DFT results

Formula & Space group & Case & expt. & Method & Average volume per atom [Å3/atom] \\
\hline
Ge2HgS2Te & P-3m1 & at 1.5 GPa & - & PET-MAD-S 1.6 (machine-learned potential) & 21.9 \\
Li$_2$CaAg$_2$As$_2$ & R$\bar{3}$m, rhombohedral & - & - & PET-MAD-S 1.6 (machine-learned potential) & 18.8 \\
Co10CuPd & Cm & - & - & DFT (PBEsol) & 10.8 \\
mercuric telluride & P4$_2$/mnm, tetragonal & - & HgTe (F-43m): volume = 34.01 Å³/atom (diffraction) & PET-OMat-S (machine-learned potential) & 39.1 \\